DFT results

We ran r2SCAN on Cu3Sn (P63/mmc, No. 194) and found that its ρ(300 K) is 7.3 micro-ohm cm. Experiment gives Cu3Sn (Cmcm) a resistivity of 8.93 μΩ cm (polycrystal, 295 K, van der Pauw).
We ran PBEsol on AuInSn (P63mc, No. 186) and found that its ρ(300 K) is 19.5 micro-ohm cm.